Calculated properties

## Ti2SnC MAX phase [P63/mmc]
r2SCAN0 results
elastic constant C33: 315 GPa
elastic constant C44: 109 GPa
elastic constant C66: 112 GPa

## γ-CuBr [F-43m]
OFR2 results
elastic constant C33: 65.2 GPa
elastic constant C44: 16.6 GPa
elastic constant C66: 16.6 GPa
expt.: C44 = 14.7 GPa

## α-Ti [P6$_{3}$/mmc]
LAK results
elastic constant C33: 213 GPa
elastic constant C44: 61.4 GPa
elastic constant C66: 52.1 GPa
expt.: C33 = 181 GPa (hcp), C44 = 46.7 GPa (hcp, single crystal, 298 K), C66 = 35.2 GPa (hexagonal, single crystal, 298 K)

## half-Heusler NbFeSb
vdW-DF2 results
elastic constant C33: 248 GPa
elastic constant C44: 51.9 GPa
elastic constant C66: 51.9 GPa

## rock-salt BaSe [Fm-3m]
PBE0 results
elastic constant C33: 85.9 GPa
elastic constant C44: 16.7 GPa
elastic constant C66: 16.7 GPa

## BGO (Bi$_{4}$Ge$_{3}$O$_{12}$)
r2SCAN+rVV10 results
elastic constant C33: 131 GPa
elastic constant C44: 45.0 GPa
elastic constant C66: 45.0 GPa
expt.: C44 = 43.6 GPa (single crystal, 298 K)

## hcp Zn
HSE06 results
elastic constant C33: 61.4 GPa
elastic constant C44: 39.2 GPa
elastic constant C66: 76.3 GPa
expt.: C33 = 61 GPa (single crystal, 298 K, adiabatic), C44 = 38.8 GPa (hcp, 295 K), C66 = 67 GPa (single crystal, 298 K)

## åkermanite (Ca$_{2}$MgSi$_{2}$O$_{7}$)
vdW-DF2 results
elastic constant C33: 154 GPa
elastic constant C44: 24.2 GPa
elastic constant C66: 60.4 GPa
expt.: C33 = 151 GPa (295 K, piezoelectric resonance), C44 = 30 GPa (295 K, piezoelectric resonance), C66 = 54 GPa (295 K, piezoelectric resonance)